{"compound": "BiTiSbO6", "space_group": "P312, #149", "method": "DFT-r2SCAN", "remark": "signs depend on the cell's orientation", "piezoelectric stress coefficient e14 [C/m2]": -0.64, "piezoelectric stress coefficient e22 [C/m2]": 0.37}
{"compound": "BaGa2GeS6", "space_group": "P1, #1", "system": "at 300 K", "method": "DFT-r2SCAN", "a-axis phonon thermal conductivity κph [W/(m·K)]": 0.93, "lattice thermal conductivity along the b axis [W/(m·K)]": 0.95, "lattice thermal conductivity κl in the c direction [W/(m·K)]": 0.90, "experiment": "BaGa2GeS6 (R3): thermal conductivity 0.91 W/(m K) (in the basal plane, 298 K), thermal conductivity 1.1 W/(m K) (along c, 298 K)"}
{"compound": "BaNi2Sn2O7", "space_group": "I4/mmm, #139", "method": "r2SCAN+U and HSE06", "ωLO,max [cm-1]": 778}
{"compound": "Nd4S3Br6", "space_group": "C2/c, #15", "method": "r2SCAN and r2SCAN+rVV10", "ε∞": 5.00, "lattice contribution to the static dielectric constant": 12.0, "refractive index n": 2.24, "birefringence": 0.103, "reflectance R (hν < Eg)": 0.146, "electronic polarisability [Å³ per formula unit]": 49.0}
{"compound": "MgWO4", "space_group": "P2/c, #13", "method": "DFT-r2SCAN", "energy above the convex hull [meV/atom]": 51, "cohesive energy per atom [eV per atom]": 6.11, "D_calc [g cm⁻³]": 6.19, "formation energy per atom including spin-orbit coupling [eV per atom]": -2.594, "experiment": "density 6.89 g/cm³, formation enthalpy -345.2 kcal/mol (298 K)"}
{"compound": "orthorhombic perovskite NaMgF3", "method": "DFT-r2SCAN", "average on-site force constant of Na [N/m]": 53, "average on-site force constant of Mg [N/m]": 214, "average on-site force constant of F [N/m]": 111}
{"compound": "La3UO6Cl3", "space_group": "P63/m", "system": "at 300 K", "method": "DFT-r2SCAN", "a-axis phonon thermal conductivity κph [W/(m·K)]": 1.1, "lattice thermal conductivity along the b axis [W/(m·K)]": 1.1, "lattice thermal conductivity κl in the c direction [W/(m·K)]": 2.8}
{"compound": "half-Heusler ZrPdSn", "method": "DFT-r2SCAN", "ωLO,max [cm-1]": 215}
{"compound": "Rb2PbThSe4", "space_group": "P2/m, #10", "method": "r2SCAN+rVV10", "ω_max [cm-1]": 198, "maximum longitudinal phonon frequency at the Gamma point [cm-1]": 198, "first moment of the normalized phonon density of states [cm-1]": 99, "Debye temperature from the mean lattice vibrational frequency [K]": 190, "widest gap in the phonon density of states [cm-1]": 0, "zero-point energy [meV/atom]": 18.4}
{"compound": "BaBiRuO6", "space_group": "P312", "method": "DFT-r2SCAN", "average on-site force constant of Ba [N/m]": 74, "average on-site force constant of Bi [N/m]": 414, "average on-site force constant of Ru [N/m]": 545, "average on-site force constant of O [N/m]": 180}
{"compound": "Bi2(CO3)3", "space_group": "I2_13, #199", "method": "DFT-r2SCAN", "remark": "has imaginary modes", "softest phonon mode frequency (negative if unstable) [cm-1]": -55, "ω_max [cm-1]": 1528, "maximum longitudinal phonon frequency at the Gamma point [cm-1]": 1526}
{"compound": "Ti3O", "space_group": "P312, #149", "method": "DFT-r2SCAN", "% change in a per 1% change in cell volume": 0.35, "axial strain εc (%) at a volume strain of 1%": 0.30}
{"compound": "Cu2MgSiS4", "space_group": "I-42m, #121", "system": "free carriers (electrons)", "method": "HSE06 with spin–orbit coupling", "Seebeck coefficient at 300 K and a carrier concentration of 1e+18 cm⁻³ [μV K⁻¹]": -327, "Seebeck coefficient at 300 K and a carrier concentration of 1e+19 cm⁻³ [μV K⁻¹]": -147, "Seebeck coefficient at 300 K and a carrier concentration of 1e+20 cm⁻³ [μV K⁻¹]": -59, "Seebeck coefficient at 300 K and a carrier concentration of 1e+21 cm⁻³ [μV K⁻¹]": -56}
{"compound": "K3BaCu7S6", "space_group": "C2/m", "system": "electrons", "method": "HSE06 with spin–orbit coupling", "Seebeck coefficient at 300 K and a carrier concentration of 1e+18 cm⁻³ [μV K⁻¹]": -499, "Seebeck coefficient at 300 K and a carrier concentration of 1e+19 cm⁻³ [μV K⁻¹]": -301, "Seebeck coefficient at 300 K and a carrier concentration of 1e+20 cm⁻³ [μV K⁻¹]": -110, "Seebeck coefficient at 300 K and a carrier concentration of 1e+21 cm⁻³ [μV K⁻¹]": -14}
{"compound": "PbTi3O7", "space_group": "P2_1/m, #11", "system": "free carriers (electrons)", "method": "r2SCAN with spin–orbit coupling", "Seebeck coefficient at 900 K and a carrier concentration of 1e+18 cm⁻³ [μV K⁻¹]": -796, "Seebeck coefficient at 900 K and a carrier concentration of 1e+19 cm⁻³ [μV K⁻¹]": -598, "Seebeck coefficient at 900 K and a carrier concentration of 1e+20 cm⁻³ [μV K⁻¹]": -400, "Seebeck coefficient at 900 K and a carrier concentration of 1e+21 cm⁻³ [μV K⁻¹]": -203}
{"compound": "cavoite (CaV3O7)", "method": "r2SCAN+U", "O rms displacement from equilibrium along a, ⟨u_a²⟩^(1/2), at 298 K [Å]": 0.103, "RMS atomic displacement (O, b axis, 298 K) [Å]": 0.097, "rms displacement of O along c at 298 K [Å]": 0.099}
{"compound": "HfTi2Pd4Sb4", "space_group": "I-42m, #121", "method": "DFT-r2SCAN", "remark": "signs depend on the cell's orientation", "piezoelectric stress coefficient e14 [C/m2]": -0.09, "piezoelectric stress coefficient e36 [C/m2]": -0.05}
{"compound": "LiSrTa2O6(OH)", "space_group": "Ama2, #40", "system": "positive charge carriers (holes)", "method": "HSE06 with spin–orbit coupling", "Seebeck coefficient at 600 K and a carrier concentration of 1e+18 cm⁻³ [μV K⁻¹]": 761, "Seebeck coefficient at 600 K and a carrier concentration of 1e+19 cm⁻³ [μV K⁻¹]": 563, "Seebeck coefficient at 600 K and a carrier concentration of 1e+20 cm⁻³ [μV K⁻¹]": 367, "Seebeck coefficient at 600 K and a carrier concentration of 1e+21 cm⁻³ [μV K⁻¹]": 190}
{"compound": "CaSnN2", "space_group": "R-3m, #166", "method": "DFT-r2SCAN", "first-neighbor distance r(Sn–N) [Å]": 2.26, "first-neighbor distance r(Ca–N) [Å]": 2.46}
{"compound": "LiNd2OsO6", "space_group": "P2_1/c, #14", "method": "DFT-r2SCAN", "ω_max [cm-1]": 707, "first moment of the normalized phonon density of states [cm-1]": 333, "Debye temperature from the mean lattice vibrational frequency [K]": 638, "widest gap in the phonon density of states [cm-1]": 21, "zero-point energy [meV/atom]": 61.9, "constant-volume specific heat (Cv, 298 K) [J/g·K]": 0.338}
{"compound": "Hg4TeSe2S", "space_group": "I-42m", "system": "electrons", "method": "HSE06 with spin–orbit coupling", "Seebeck coefficient at 900 K and a carrier concentration of 1e+18 cm⁻³ [μV K⁻¹]": -63, "Seebeck coefficient at 900 K and a carrier concentration of 1e+19 cm⁻³ [μV K⁻¹]": -86}
{"compound": "Cu2InGaTe4", "space_group": "I-42m, #121", "method": "r2SCAN with spin–orbit coupling", "remark": "The undoped crystal's own electrons and holes change the coefficient by 10 μV/K or more up to 10¹⁸ per cm³ at 300 K, up to 10¹⁹ at 600 K and up to 10²⁰ at 900 K, and the second set's often at heavier doping and lower temperature too. Those values, of which some even have their sign reversed, hang on the gap, and on giving electrons and holes the same relaxation time. r2SCAN usually makes a gap too narrow. HSE06 gives these bands a gap of 0.62 eV", "conductivity-to-relaxation-time ratio (undoped, a direction, 300 K) [×10¹⁸ per Ω m s]": 0.096, "conductivity-to-relaxation-time ratio (undoped, a direction, 600 K) [×10¹⁸ per Ω m s]": 1.0, "conductivity-to-relaxation-time ratio (undoped, a direction, 900 K) [×10¹⁸ per Ω m s]": 3.0, "intrinsic c-axis conductivity per unit relaxation time (σc/τ) at T = 300 K [×10¹⁸ per Ω m s]": 0.090, "intrinsic c-axis conductivity per unit relaxation time (σc/τ) at T = 600 K [×10¹⁸ per Ω m s]": 0.93, "intrinsic c-axis conductivity per unit relaxation time (σc/τ) at T = 900 K [×10¹⁸ per Ω m s]": 2.6}
{"compound": "Ba2VS3F2", "space_group": "Pnma, #62", "method": "r2SCAN and HSE06", "ωLO,max [cm-1]": 527}
{"compound": "SrBiFeTiO6", "space_group": "R3, #146", "system": "at 300 K", "method": "r2SCAN+U", "50% thermal conductivity accumulation frequency [cm-1]": 46, "90% thermal conductivity accumulation frequency [cm-1]": 209}